Calculated properties

Compound  Space group  System  experiment  Theory  Result
HgCo5O6  P3m1  at 8 GPa  -  GGA-PBE  unit cell dimension a 3.088 Å; lattice parameter c 16.91 Å; crystal density 7.032 g/cc; mean nearest-neighbour distance 1.914 Å; average distance from the Hg site to its 4 nearest neighbors 2.418 Å
Co3Pd2Ni2  R3m  -  -  GGA-PBE  unit cell dimension a 2.616 Å; lattice parameter c 43.86 Å; crystal density 9.719 g/cc; mean nearest-neighbour distance 2.529 Å; shortest bond length from Pd to its first coordination sphere 2.616 Å; distance from palladium to the furthest atom in its first coordination sphere 2.666 Å
rhombohedral iron palladium (FePd)  No. 166  -  -  GGA-PBEsol  unit cell dimension a 2.672 Å; lattice parameter c 12.86 Å; crystal density 10.16 g/cc; mean nearest-neighbour distance 2.641 Å; shortest Pd nearest-neighbor distance 2.641 Å
rhombohedral Al7P2As5  No. 160  -0.5% (0001) biaxial strain  -  GGA-PBE  unit cell dimension a 3.988 Å; lattice parameter c 68.86 Å; crystal density 3.285 g/cc; mean nearest-neighbour distance 2.432 Å; shortest bond length from P to its first coordination sphere 2.387 Å; distance from phosphorus to the furthest atom in its first coordination sphere 2.421 Å
hexagonal PbGe  No. 186  +1.5% (11-20) biaxial strain  -  r²SCAN  unit cell dimension a 4.509 Å; lattice parameter c 7.465 Å; crystal density 7.159 g/cc; mean nearest-neighbour distance 2.752 Å; shortest bond length from Pb to its first coordination sphere 2.752 Å; distance from lead to the furthest atom in its first coordination sphere 2.785 Å
monoclinic YSc3InN5  No. 8  -  -  GGA-PBEsol  unit cell dimension a 10.69 Å; b lattice parameter 3.254 Å; lattice parameter c 7.963 Å; crystal density 5.601 g/cc; mean nearest-neighbour distance 2.228 Å; lattice angle β of the conventional cell 119.0 deg
hexagonal Fe2CoNi  No. 187  -  -  GGA-PBEsol  unit cell dimension a 2.454 Å; crystal density 9.004 g/cc; mean nearest-neighbour distance 2.454 Å
monoclinic ordered ZnS0.5Se0.5  No. 8  -  -  GGA-PBEsol  unit cell dimension a 14.40 Å; b lattice parameter 3.882 Å; lattice parameter c 6.722 Å; crystal density 4.828 g/cc; mean nearest-neighbour distance 2.355 Å; lattice angle β of the conventional cell 117.7 deg
orthorhombic SmGdSe3  No. 62  -  -  PBE+U  unit cell dimension a 7.760 Å; b lattice parameter 4.130 Å; lattice parameter c 16.16 Å
ZnB4Ge  Pmmm  -  -  GGA-PBEsol  unit cell dimension a 3.042 Å; b lattice parameter 3.537 Å; lattice parameter c 5.290 Å; crystal density 5.288 g/cc; mean nearest-neighbour distance 1.995 Å; shortest bond length from Zn to its first coordination sphere 2.488 Å
rhombohedral Zr3O  No. 167  uniaxial [0001] strain of +1.5%  unstrained Zr3O (R-3c): a = 5.63, c = 15.592 Å (diffraction)  GGA-PBE  unit cell dimension a 5.634 Å; lattice parameter c 15.86 Å; crystal density 6.619 g/cc; mean nearest-neighbour distance 2.279 Å; shortest bond length from Zr to its first coordination sphere 2.279 Å; distance from zirconium to the furthest atom in its first coordination sphere 2.279 Å
Cs2Pb2Cl3IBr2  Pmm2  +2% biaxial strain in the (001) plane  -  GGA-PBEsol  unit cell dimension a 5.688 Å; b lattice parameter 6.206 Å; lattice parameter c 11.51 Å; crystal density 4.387 g/cc; mean nearest-neighbour distance 3.085 Å; shortest bond length from Pb to its first coordination sphere 2.788 Å
trigonal BiSbTe  No. 156  uniaxial [1-100] strain of +3%  -  GGA-PBEsol  unit cell dimension a 4.461 Å; lattice parameter c 17.31 Å; crystal density 7.813 g/cc; mean nearest-neighbour distance 3.031 Å; shortest bond length from Sb to its first coordination sphere 2.988 Å; distance from antimony to the furthest atom in its first coordination sphere 3.184 Å
CdI2-type hafnium diselenide  -  -  a = 3.748 Å (CdI2 type), density 7.46 g/cm³  PBE+D3(BJ)  unit cell dimension a 3.714 Å; lattice parameter c 6.080 Å; crystal density 7.692 g/cc; mean nearest-neighbour distance 2.666 Å
Ga7AlP8  P-4m2  -  -  GGA-PBEsol  unit cell dimension a 3.850 Å; lattice parameter c 21.76 Å; crystal density 3.928 g/cc; mean nearest-neighbour distance 2.356 Å; shortest bond length from Ga to its first coordination sphere 2.355 Å; distance from gallium to the furthest atom in its first coordination sphere 2.359 Å
rock-salt ZrN  Fm-3m  -  a = 4.567 Å (NaCl type), density 7.18 g/cm³  GGA-PBE  unit cell dimension a 4.594 Å; crystal density 7.210 g/cc; mean nearest-neighbour distance 2.297 Å; shortest bond length from N to its first coordination sphere 2.297 Å; distance from nitrogen to the furthest atom in its first coordination sphere 2.297 Å
orthorhombic Pb3Zr2TiO9  No. 38  -1.5% (001) biaxial strain  -  GGA-PBE  unit cell dimension a 4.031 Å; b lattice parameter 5.732 Å; lattice parameter c 18.18 Å; crystal density 7.876 g/cc; mean nearest-neighbour distance 2.057 Å; shortest bond length from Zr to its first coordination sphere 1.988 Å
SnGe2Si3N8  C2/m  +2.4% uniaxial strain along [100]  -  GGA-PBEsol  unit cell dimension a 10.19 Å; b lattice parameter 5.696 Å; lattice parameter c 5.788 Å; crystal density 5.582 g/cc; mean nearest-neighbour distance 1.865 Å; shortest bond length from Si to its first coordination sphere 1.797 Å
tetragonal Ba2ZrSnO6  No. 123  at 10 GPa  -  GGA-PBE  unit cell dimension a 4.138 Å; lattice parameter c 8.212 Å; crystal density 6.857 g/cc; mean nearest-neighbour distance 2.225 Å; average distance from the Sn site to its 6 nearest neighbors 2.058 Å
monoclinic TaNbO5  No. 11  -  -  GGA-PBE  unit cell dimension a 3.870 Å; b lattice parameter 7.754 Å; lattice parameter c 6.824 Å; crystal density 5.952 g/cc; mean nearest-neighbour distance 1.931 Å; lattice angle β of the conventional cell 105.4 deg
WSSe  P-3m1  +1% biaxial strain in the (0001) plane  -  PBE+D3(BJ)  unit cell dimension a 3.246 Å; lattice parameter c 24.82 Å; crystal density 8.649 g/cc; mean nearest-neighbour distance 2.458 Å; shortest bond length from Se to its first coordination sphere 2.535 Å; distance from selenium to the furthest atom in its first coordination sphere 2.535 Å
monoclinic CaCuFeF7  No. 15  -  -  PBE+U  unit cell dimension a 10.14 Å; b lattice parameter 8.328 Å; lattice parameter c 7.245 Å; lattice angle β of the conventional cell 115.3 deg
C36 TiCo2  No. 194  uniaxial [0001] strain of -2%  unstrained TiCo2 (MgNi2 type (C36), P63/mmc): a = 4.729, c = 15.423 Å (X-ray diffraction)  GGA-PBEsol  unit cell dimension a 4.667 Å; lattice parameter c 14.81 Å; crystal density 7.883 g/cc; mean nearest-neighbour distance 2.418 Å; shortest bond length from Ti to its first coordination sphere 2.666 Å; distance from titanium to the furthest atom in its first coordination sphere 2.852 Å
rhombohedral ordered Sn0.2Si0.8  No. 160  -  -  GGA-PBEsol  unit cell dimension a 3.993 Å; lattice parameter c 49.15 Å; crystal density 3.393 g/cc; mean nearest-neighbour distance 2.393 Å; shortest bond length from Sn to its first coordination sphere 2.514 Å; distance from tin to the furthest atom in its first coordination sphere 2.591 Å